Computed values

[HSE06 hybrid DFT] chalcopyrite magnesium silicon phosphide, point defect Nb_{Si}, 1/10 substitution (remark: doubtful): theoretical largest eigenvalue gap in the neighborhood of the Fermi level = 1.390 eV; vs experiment: undoped MgSiP2 (chalcopyrite, I-42d): band gap 2.34 eV (UV-vis-NIR transmittance)